Calculated properties

Zn6ZrY [P-6m2, No. 187] / r2SCAN+D3(BJ)-ATM / theoretical band gap: 0.00 eV
SeS [P1], +3% biaxial strain in the (010) plane / HSEsol / theoretical band gap: 2.32 eV
NaGeSb [R3m, No. 160] / N12 / theoretical band gap: 0.00 eV
Ti2Nb2Ru [I4/mmm] / rev-vdW-DF2 / theoretical band gap: 0.00 eV
Zn3Ag3PdCo2Sc3 [Imm2, No. 44] / GGA-PBEsol / theoretical band gap: 0.00 eV
MoWTaAs3 [R3, No. 146] / HSE / theoretical band gap: 0.00 eV
C54 titanium disilicide [Fddd, No. 70], biaxial ε_∥ = -1.6%, (100) plane / HSE / theoretical band gap: 0.00 eV [expt.: unstrained TiSi2 (Fddd): band gap 0 eV (a metal, no gap)]
AlGaNAs [Cc, No. 9] / GW (G0W0@HSE06) / theoretical band gap: 2.29 eV
BiSbGeO5 [Cm, No. 8] / DD-PBE0 / theoretical band gap: 3.93 eV
Ti2CaSrN4 [P4mm, No. 99] / GW (G0W0@r2SCAN) / theoretical band gap: 1.98 eV
AlB2N3 [Imm2], -1% uniaxial strain along [010] / LAK / theoretical band gap: 4.19 eV
Sr2RbO6I [R-3, No. 148] / HSE / theoretical band gap: 4.50 eV
HfZr2VN4 [P3m1] / HSE / theoretical band gap: 0.00 eV
rhombohedral BTO, +0.75% [11-20] uniaxial strain / GGA-PBEsol / theoretical band gap: 2.23 eV [expt.: BaTiO3 (P4mm): band gap 3.3 eV (n-type)]
GaAlRh4Si4 [C2/m, No. 12] / r2SCAN+rVV10 / theoretical band gap: 0.00 eV
PdPt4La [F-43m, No. 216] / HISS / theoretical band gap: 0.00 eV
HgCd2ZnS4 [P-42m, No. 111] / HSE / theoretical band gap: 1.77 eV
AlGaIn2As3P [Cm, No. 8], biaxial ε_∥ = -1%, (001) plane / DD-RSH-CAM / theoretical band gap: 1.35 eV
MgSiN2 [R-3m], on the lattice of MgCN2 / HSE / theoretical band gap: 0.82 eV [expt.: unstrained MgSiN2 (Pna21): band gap 5.6 eV (X-ray emission and absorption)]
W2ZnO4 [Fd-3m] / r2SCAN+SOC / theoretical band gap: 0.00 eV
fluorine [Fmmm, No. 69], under an applied pressure of 3 GPa / rVV10 (remark: doubtful: two programs disagree under rVV10) / theoretical band gap: 1.60 eV
SnNiZr2 [P2_1/m, No. 11] / vdW-DF-C09 / theoretical band gap: 0.00 eV
Y2AlN3 [Immm] / TASK / theoretical band gap: 1.57 eV
Bi2SrO6 [P-31m, No. 162] / HSE / theoretical band gap: 2.70 eV [expt.: optical gap 2.0 eV (diffuse reflectance)]
Mg2Ca3SrSe6 [C2, No. 5] / HSE / theoretical band gap: 3.25 eV
BiTl [P4/mmm, No. 123] / sX-LDA / theoretical band gap: 0.00 eV
lithia [P4_2/mnm, No. 136] / PBE0 / theoretical band gap: 5.93 eV [expt.: Li2O (Fm-3m): optical gap 6.6 eV (optical absorption)]
cadmium(II) oxide [Fm-3m, No. 225], ε_biax = +2.4% in the (001) plane, all other strains zero / HSE (remark: doubtful) / theoretical band gap: 0.74 eV [expt.: unstrained CdO (Fm-3m): optical gap 2.5 eV (direct)]
ZnSrC2O6 [R-3, No. 148] / HSE / theoretical band gap: 6.05 eV
In3AlP3As [Amm2] / PBEsol+D3(BJ) / theoretical band gap: 0.78 eV
TaRhO4 [I4_1md, No. 109] / GGA-PBEsol / theoretical band gap: 0.99 eV
TiZrGe2Sb2 [P4mm, No. 99] / GGA-PBEsol / theoretical band gap: 0.00 eV